Simulation summary

Task: estimate the HSE06 hybrid DFT result for O4Pb2Ta (space group No. 139) (at 2 GPa).
Answer: computed band-gap energy 0.00 eV

Q: What does HISS give for permingeatite (Cu3SbSe4) (remark: doubtful)?
A: The computed band-gap energy is 0.80 eV.
In experiments on it, the band gap is 0.31 eV.

Task: estimate the HSE06 hybrid DFT result for CoIr3Sb4Se4 (space group No. 146).
Answer: computed band-gap energy 1.60 eV

Q: What does DFT-LDA give for Ge6NbTa2 (space group No. 21)?
A: The computed band-gap energy is 0.00 eV.

Task: estimate the DFT-LDA result for wurtzite ZnO (space group P63mc).
Answer: computed band-gap energy 0.79 eV
As measured, it has a band gap of 3.2 eV (wurtzite).

Q: What does HISS+SOC give for Al2BInP4 (space group No. 38)?
A: The computed band-gap energy is 1.56 eV.

Task: estimate the HSE06 hybrid DFT result for BaSrS2O6 (space group R-3) (on the lattice of BaSrSe2O6).
Answer: computed band-gap energy 5.70 eV

Q: What does B1WC give for zinc-blende InSb (at 1 GPa)?
A: The computed band-gap energy is 0.46 eV.
As measured, InSb (zincblende, F-43m) at ambient pressure has a band gap of 0.17 eV (300 K).

Task: estimate the LMBJ result for Cd3O4Zn (space group No. 6).
Answer: computed band-gap energy 1.80 eV
Experimentally, Cd3O4Zn (alloy, Fm-3m) has an optical gap of 2.8 eV.

Task: estimate the HSE06 hybrid DFT result for Si5CGe4 (space group R3m) (-3% uniaxial strain along [0001]).
Answer: computed band-gap energy 0.00 eV

Q: What does DFT-LDA give for AlB4N3P2 (space group No. 8)?
A: The computed band-gap energy is 0.00 eV.

Q: What does DFT (PBEsol) give for nadorite (ClO2PbSb)?
A: The computed band-gap energy is 1.83 eV.